Calculated properties

formula; symmetry; functional; B0 [GPa]; expt.
cubic SrZrO3; Pm-3m; MACE-MPA-0 (machine-learned potential); 157; SrZrO3 (Pnma): bulk modulus = 157 GPa (powder, quoted from McKnight et al. and Knight and Bull)